First-principles data

1. In₃Al₂P₄N (#160): GFN1-xTB (tight binding) bulk modulus 66 GPa
2. ordered Zn₀.₄Cd₀.₆S₀.₄Te₀.₆ (#44): DFT-PBEsol (remark: without LO-TO splitting) highest zone-center phonon 292 cm⁻¹
3. ordered Cd₀.₂₅Zn₀.₇₅Se (#160), -2.4% (11-20) biaxial strain: evGW0@r2SCAN calculated smallest direct gap 2.133 eV; vs measured: Cd0.25Zn0.75Se (alloy, F-43m): band gap = 2.46 eV (film, 15 K, photoluminescence)
4. HgO (P3221), +3% biaxial strain in the (11-20) plane: HSE06+D3(BJ) (remark: without LO-TO splitting) highest zone-center phonon 645 cm⁻¹
5. Sr₂SnSe₃ (#164): GLLB-SC calculated band gap 2.5 eV
6. C15 LaCo₂: hybrid DFT (HSE06) volume 18 Å³ per atom
7. BaMgO₂ (#152): WC volume 17 Å³ per atom
8. Heusler MnCo₂Si, +3% (110) biaxial strain: hybrid DFT (HSE06) volume 11 Å³ per atom; vs measured: unstrained MnCo2Si (Fm-3m): volume = 11.09 Å³/atom (diffraction)
9. NaHSe (sodium hydroselenide) (#160): DFT (r2SCAN) formation energy -0.7 eV per atom; vs measured: NaHSe (II, R-3m): formation enthalpy = -27.8 kcal/mol, or -0.402 eV/atom
10. zircon-type hafnium(IV) silicate, at a pressure of 5 GPa: DFT-PBEsol volume 10 Å³ per atom; vs measured: HfSiO4 (I41/amd) at ambient pressure: volume = 10.73 Å³/atom (diffraction)
11. Zr₃Co₆Al₂In (#71): DFT (r2SCAN) density of states within about 0.4 eV of the Fermi level 0.514 states/eV per atom, spin polarisation near the Fermi level 33.11 %, highest zone-centre vibration of the computed cell 315.4 cm⁻¹, largest spin moment on one atom 0.821 μB, energy of mixing from ZrCo2Al and ZrCo2In in the Fm-3m structure 4.441 meV/atom
12. ordered BeZn₀.₅Cd₀.₅S₂ (#6): optPBE-vdW lowest optical phonon at the zone centre (negative if imaginary) 62.35 cm⁻¹
13. ordered MgS₀.₂Se₀.₈ (#71): rVV10 (remark: doubtful) electron effective mass 0.29 electron masses
14. VPd3 (Pm-3m), +2.25% uniaxial strain along [111]: hybrid DFT (HSE06) (remark: not the ground state; doubtful) energy relative to the unstrained cell 5.364 meV/atom, uniaxial stress, positive in tension 4.909 GPa
15. LuNi₂B₂C (lutetium nickel borocarbide) (#139), +1.5% uniaxial deformation along [001]: DFT (r2SCAN) resistivity times mean free path, ρλ (along c) 9.172 10⁻¹⁶ Ω m², energy relative to the unstrained cell 1.973 meV/atom, uniaxial stress, positive in tension 4.383 GPa
16. Ti₄Co₃Cu (#47): DFT (r2SCAN) (remark: doubtful; without LO-TO splitting) highest zone-center phonon 295 cm⁻¹